Simulation summary

When monoclinic PbCd2ZnSe4 in No. 6 ((001) biaxial strain, ε_∥ = +2.4%, ε_⊥ = 0) is calculated with DFT-HSE06 (remark: without LO-TO splitting), the maximum zone-center phonon frequency (no LO-TO splitting) is 197 1/cm.
When MnLi5 in Cmmm (on the lattice of MnPt5) is calculated with DFT-HSE06, the total magnetic moment per atom is 0.69 Bohr magnetons per atom.
We ran DFT-r2SCAN on tetragonal Mg2La2Pd in No. 139 (+3% (001) biaxial strain) and found that its volume per atom is 28.1 Å^3/atom.
We ran DFT-r2SCAN on monoclinic Ru4TiO8 in No. 12 and found that its volume per atom is 11.5 Å^3/atom.
We ran DFT-PBEsol on hexagonal VSi2 in No. 180 (with the lattice vectors of HfSi2) and found that its lowest zone-center optical phonon frequency (negative if imaginary) is 139.9 1/cm.
We ran DD-r²SCANH on theta-Al2O3 in C2/m (at 6 GPa) and found that its computed electronic band gap is 8.74 eV. Experiment gives Al2O3 (θ, C2/m) at ambient pressure a band gap of 7.4 eV.
We ran AM05 on tetragonal Hf5Cr in No. 123 and found that its total magnetic moment per atom is 0.37 Bohr magnetons per atom.
When monoclinic Hf2ZrTi3N6 in No. 12 ([100] axis strained uniaxially by +0.8%) is calculated with DFT-PBEsol, the N(E) within ~0.4 eV of E_F is 0.382 states/eV per atom, the strain energy is 0.799 meV/atom and the applied uniaxial stress (σ > 0 for tension) is 3.077 GPa.
We ran DFT-HSE06 on monoclinic Sr2GaTaO6 in No. 12 and found that its computed lowest direct bandgap is 5.684 eV.
We ran DFT-HSE06 on hexagonal Ca2Cu2AsSb in No. 187 (+1.2% (10-10) biaxial strain) and found that its strain energy is 2.333 meV/atom and its mean in-plane normal stress in the tension-positive convention is 1.388 GPa.
When KLiZnO2 in P3m1 is calculated with DFT-PBEsol, the ΔE_f is -1.55 eV atom⁻¹.
We ran DFT-r2SCAN on WRuIr2 in Ama2 (remark: doubtful) and found that its N(E) within ~0.2 eV of E_F is 0.375 states/eV per atom.
When monoclinic In2O3 in No. 12 ([100] axis strained uniaxially by -3%) is calculated with r²SCAN+D4, the computed electronic band gap is 1.35 eV. As measured, unstrained In2O3 (Ia-3) has a band gap of 2.95 eV (ceramic, diffuse reflectance).
We ran DFT-PBEsol on BaAgSn in P4/nmm and found that its ρ_0λ within the basal plane is 14.78 10⁻¹⁶ Ω m², its (ρλ)_c is 195.4 10⁻¹⁶ Ω m², its Poisson's ratio (Hill) is 0.293, its longitudinal acoustic velocity (polycrystalline average) is 3.021 km s⁻¹, its polycrystalline shear wave velocity is 1.635 km s⁻¹ and its elastic Debye temperature θ_D is 174.3 K.
When monoclinic BeMg3Te4 in No. 8 ([010] axis strained uniaxially by -1.5%) is calculated with SCAN+rVV10, the computed electronic band gap is 2.65 eV.
When GeSc4STe6 in P-3m1 is calculated with rVV10, the bulk modulus is 34 GPa.
We ran MS0 on tetragonal Sc2CuSi2 in No. 127 and found that its volume per atom is 16.6 Å^3/atom.
We ran PBEsol on HSE06 bands with spin–orbit coupling on tetragonal CdZn2S2Se in No. 119 and found that its orientation-averaged electron mobility at room temperature is 473.4 cm2/V·s, its basal-plane electron mobility at room temperature is 471.0 cm2/V·s, its electron mobility along the c axis at room temperature is 478.1 cm2/V·s, its p-type carrier mobility at room temperature (orientational average) is 52.27 cm2/V·s, its basal-plane μ_p at room temperature is 58.65 cm2/V·s and its hole mobility along the c axis at room temperature is 39.52 cm2/V·s.
We ran DFT-r2SCAN on ε-Au3In (at p = 3 GPa) (remark: doubtful: the k-mesh, or the interpolation on it, may be too coarse) and found that its length of lattice vector a is 4.677 Å, its unit-cell parameter b is 5.960 Å, its unit-cell edge length c is 5.165 Å, its average distance from each atom to its closest neighbor is 2.896 Å, its minimum first-shell distance around Au is 2.895 Å and its distance from Au to its farthest first-shell neighbor is 3.005 Å. In experiments on Au3In (Pmmn), a = 4.746, b = 5.864, c = 5.168 Å (diffraction, on the paper's own axes).
When cubic CaF2 in No. 225 ([110] axis strained uniaxially by -1.5%) is calculated with DFT-PBEsol, the strain energy is 0.925 meV/atom and the applied uniaxial stress (σ > 0 for tension) is -1.490 GPa.
We ran DFT-HSE06 on In4Al3N6As in R3m and found that its computed electronic band gap is 0.00 eV.
When rhombohedral CdZn4S2Te3 in No. 160 is calculated with DD-RSH-CAM, the computed electronic band gap is 1.69 eV.
When tetragonal RbLiTe in No. 129 is calculated with EV93, the average electron effective mass is 0.28 m_0.
When PdCd in Pnma is calculated with DFT (LDA), the N(E) within ~0.2 eV of E_F is 0.408 states/eV per atom.